First-principles data

Crystal  Symmetry  Case  Theory  Mean atomic volume [Å3/atom]  experiment
SnSi3O8  P2/m  -  PBEsol  9  -
MoSr₃O₆  C2/m, no. 12  -  HSE06  15  -
Ge₆SiC  P3m1, no. 156  biaxial ε∥ = -1.5%, (0001) plane  GFN1-xTB (tight binding)  21  -
ordered HgSe₀.₇₅S₀.₂₅  Amm2, no. 38  -  N12  30  -
PtAu2In  P4/mmm  -  PBEsol  17  -
ordered Si₂.₂₅Ge₀.₇₅N₄  P1, no. 1  -  r2SCAN  11  -
Hf₂La₄Ca₂ON  I4/mmm, no. 139  -  r2SCAN  25  -
cubic perovskite MoBaO₃  Pm3̄m, no. 221  -1% uniaxial deformation along [111]  PBEsol  13  -
LiSr₂NaCl₆  R3, no. 146  -  PBEsol  26  -
ZnPd₂Ta  Fmmm, no. 69  -  PET-OMat-S (machine-learned potential)  15  -
SrLiAs  P6₃/mmc, no. 194  -  r2SCAN  24  SrLiAs (Pnma): volume = 23.13 Å³/atom (295 K, diffraction)
In4As3Bi  Amm2  -  GFN1-xTB (tight binding)  31  -